Computed values

formula; symmetry; method; V/N [Å³/atom]; experimental value
monoclinic sodium beryllium fluoroborate; P2₁, No. 4; r²SCAN; 10.1; NaBe2(BO3)F2 (C2): volume 10.66 Å³/atom (diffraction)